Calculated properties

Formula & Space group & System & Functional & Remark & Result & experiment \\
\hline
Zn$_2$MgF$_6$ & P-31m & at 16 GPa & WC & - & calculated smallest direct gap 5.263 eV & - \\
MgCdZnTeSe2 & C2 & - & r2SCAN & - & electron effective mass 0.14 m_e & - \\
LaCuP & I41md & - & HSE06 & - & calculated band gap 0.00 eV & - \\
NiAs-type BaO & P63/mmc & -1% biaxial strain in the (10-10) plane & PET-OMAD-S+D3(BJ) (machine-learned potential) & - & lowest optical phonon at the zone centre (negative if imaginary) 88.98 cm⁻¹; mean lattice thermal conductivity at 300 K 5.671 W/(m K); lattice thermal conductivity across the c axis at 300 K 5.006 W/(m K); lattice thermal conductivity along the c axis at 300 K 7.001 W/(m K); mean lattice thermal conductivity at 300 K with a single isotope of each element 5.688 W/(m K) & unstrained BaO (Fm-3m): thermal conductivity = 2.3 W/(m K) (300 K), thermal conductivity = 3 W/(m K) (300 K, experimental value quoted from Landolt-Börnstein) \\
ordered MgSe$_{0.5}$Te$_{0.5}$ & R-3m & +1% uniaxial strain along [1-100] & PBEsol & - & energy relative to the unstrained cell 0.623 meV/atom; uniaxial stress, positive in tension 0.887 GPa & - \\
rock-salt TiC & Fm-3m & -1.5% uniaxial strain along [001] & MEAM (force field) & without LO-TO splitting & highest zone-center phonon 721 cm-1 & - \\
Zn$_2$HgS$_3$ & R3m & - & LDA & doubtful: it includes the strain energy of another functional's geometry & formation energy -0.63 eV/atom & - \\
Au$_3$Nb & P4/mmm & - & r2SCAN & - & density 16.24 g/cm³; mean distance to the nearest neighbour 2.886 Å; lattice constant a 2.916 Å; lattice constant c 8.223 Å; mean distance from the Nb site to its 12 nearest neighbours 2.890 Å & - \\
WVNbSi$_6$ & Fmm2 & - & LDA & - & formation energy -0.48 eV/atom & - \\
NiSn2 & R-3m & on the lattice of AuSn2 & MACE-MPA-0 (machine-learned potential) & doubtful & lowest optical phonon at the zone centre (negative if imaginary) 81.13 cm⁻¹ & - \\
AuCaSi$_3$ & I4mm & - & PET-MAD-S 1.6 (machine-learned potential) & - & formation energy -0.32 eV/atom & - \\
ordered In$_{0.25}$Al$_{0.75}$Sb$_{0.5}$P$_{0.5}$ & P3m1 & +0.5% uniaxial strain along [1-100] & PET-MAD-S 1.6 (machine-learned potential) & - & energy relative to the unstrained cell 0.155 meV/atom; uniaxial stress, positive in tension 0.399 GPa & - \\
ReAlPb & I4mm & - & r2SCAN & - & density 13.21 g/cm³; mean distance to the nearest neighbour 2.700 Å; lattice constant a 3.401 Å; lattice constant c 9.136 Å; mean distance from the Pb site to its 10 nearest neighbours 2.937 Å & - \\
ordered Si$_{0.5}$Ge$_{0.5}$Cl$_2$ & Pmn2$_1$ & - & PBEsol+D3(BJ) & - & calculated band gap 1.84 eV & - \\
BiSnCu & P6$_3$mc & at 4 GPa & PET-MAD-S 1.6 (machine-learned potential) & - & lowest optical phonon at the zone centre (negative if imaginary) 43.49 cm⁻¹ & - \\
ordered Ga$_{0.8}$Al$_{0.2}$P & I-4 & - & HISS & doubtful & electron effective mass 0.36 m_e & - \\